Simulation summary

With r2SCAN, we obtain for Zr3Tl2N2 [R-3m] a calculated band-gap energy of 0.00 eV. Calculations on 10^16.3 cm⁻³ Mg-doped InP from growth at 735 °C and anion share 1 with r²SCAN (remark: in holes, at the solubility limit) yield a log10 doping limit (cm⁻³) of 17.20. Measurements on RuP (Pnma) find a density of 8.194 g/cm³ (x-ray). With PBE, we obtain for MnP-type RuP a density of 8.07 g/cm^3, an energy above the convex hull of competing phases of -53 meV per atom, a cohesion energy of 5.69 eV per atom and a density of states at the Fermi level of 0.65 per eV per atom. Calculations on Si: silicon with 1 O and 3 H added, in charge state −1, structure e99217 with PBEsol yield an energy relative to the initial configuration of -1.66 eV. Calculations on ThRh3Si2 [P6/mmm] with r²SCAN+rVV10 yield a density of 10.16 g/cm^3, a cohesion energy of 6.62 eV per atom and a density of states at the Fermi level of 0.322 per eV per atom. With PBE, we obtain for the (10-11) surface of LiBaN [P63/mmc] a surface energy of 0.01 J m-2. With r²SCAN with spin-orbit coupling, we obtain for WO3 [P6_3cm] a r²SCAN spin-splitting energy ΔE at the VBM of 0.000 meV, a r2SCAN Rashba coefficient αR at the valence band maximum of 0.00 eV Å, a spin splitting at the bottom of the conduction band with the r2SCAN meta-GGA of 193 meV, an αR (CBM, r2SCAN) of 0.83 eV Å and a fraction of the CBM spin texture along a single axis (r2SCAN) of 50 %. Calculations on the ThPt2 (001) surface [I4/mmm] with r2SCAN yield a surface energy of 1.15 J m-2. With r2SCAN, we obtain for Cs2TeO3 [P321] a density of 4.59 g/cm^3, an energy above the convex hull of competing phases of -121 meV per atom and a cohesion energy of 3.64 eV per atom. With band alignment in G0W0 (on r²SCAN's bands), we obtain for the (0001) surface of ZnF2 [P-3m1] an ionization energy (G0W0) of 11.92 eV and a depth of the G0W0 conduction band minimum below the vacuum level at the most stable surface of 3.49 eV. Calculations on lithium-doped CuInSe2 containing 30 mol% CuGaSe2, with a dopant concentration of 10^19 cm⁻³, grown at 650 °C with anion and copper shares of 1 and 0.75 respectively with HSE with 33% exact exchange yield an acceptor ionisation energy of 0.0393 eV and a thermodynamic supersaturation of -0.513 eV. Calculations on PdInCl7 [C222] with r²SCAN+rVV10 yield a formation enthalpy of -0.93 eV per atom. Calculations on the Hf2Si (101) surface [I4/mcm] with r2SCAN yield an E_vac − EF of 3.40 eV. Calculations on Cu3Au-type Pt3Pb with r2SCAN yield a magnetization M of 0.00 μB per atom. When KYS2 (R-3m) is measured, the optical gap is 4.01 eV (at room temperature, from photoluminescence excitation spectra, on an Eu-doped single crystal). With HSE06, we obtain for KYS2 [R-3m] a calculated band-gap energy of 3.32 eV. Calculations on Se in strained Al42Ga6N48 (ε = −1%) with r²SCAN (Freysoldt) yield an ε(+/−) depth of -0.0102 eV and a vertical ionization energy of the defect of 0.857 eV.